Formula; Space group; Case; Method; Remark; Result; experimental value
K2Mg2SbBi; P4mm, #99; -; PET-OMat-S (machine-learned potential); -; "VRH shear modulus G 12.80 GPa; VRH Young's modulus 31.67 GPa; C11 46.69 GPa; C12 6.66 GPa; C13 11.48 GPa; C33 30.11 GPa"; -
In4S3Te3; C2/m; at 3 GPa; PBE+D3(BJ); -; DOS near EF (about ±0.2 eV) 0.202 states/eV per atom; -
niobium monoarsenide (NbAs); I4_1md, #109; -; PBEsol; without LO-TO splitting; highest phonon wavenumber at q = 0 (without LO–TO splitting) 272 cm^-1; highest zone-centre phonon = 275 cm⁻¹ (body-centred tetragonal, non-centrosymmetric (C4v), single crystal, 300 K, Raman spectroscopy)
In3AlSb4; P3m1, #156; -; RPBE; -; atomic volume 36.3 Å3/atom; -
SnZrO3; Pm-3m, #221; -; LDA; -; atomic volume 13.8 Å3/atom; -
WMoS2Te2; P-6m2, #187; -1% biaxial strain in the (10-10) plane; rev-vdW-DF2; -; atomic volume 21.0 Å3/atom; -
Al2AsSb; R3m; -; PBE; -; "cell length a 4.231 Å; c-axis length 20.77 Å; theoretical density 3.879 g/cm3; average nearest-neighbor distance 2.542 Å; distance from aluminum to the closest atom in its first coordination shell 2.488 Å; maximum distance from Al to its first-shell neighbors 2.689 Å"; -
Rb2PtC2; P-3m1, #164; -; r2SCAN; doubtful; directional harmonic mean hole mass ⟨1/mh*⟩⁻¹ 0.410 m_0; -